Simulation summary

PET-OMat-S+D3(BJ) (machine-learned potential) run on K1 P3 Zn4 (R-3m) finished: volume per atom = 19.4 Å³ per atom; vs measured: volume 20.19 Å³/atom (200 K, diffraction)
SevenNet-0 (machine-learned potential) run on As1 O4 Sc1 (Pbcn) finished: volume per atom = 11.1 Å³ per atom
r2SCAN meta-GGA run on Ag2 Ba4 Co1 Cu1 N2 (I4/mmm) finished: volume per atom = 24.3 Å³ per atom
HSE06 hybrid DFT run on TiIr4Al5 (P4/mmm) finished: volume per atom = 13.9 Å³ per atom
rVV10 run on ordered Sn0.25Ge0.75Se (Cm) finished: volume per atom = 30.2 Å³ per atom
DFT (PBEsol) run on ordered In0.5Ga0.5P0.5As0.5 (P3m1) finished: volume per atom = 24.0 Å³ per atom
HSEsol run on ordered Zn0.5Cd0.5Ti2O5 (Amm2) finished: volume per atom = 13.5 Å³ per atom
HISS run on As1 B6 P2 Sb3 (P3m1), biaxial ε_∥ = -2.4%, (10-10) plane finished: volume per atom = 14.2 Å³ per atom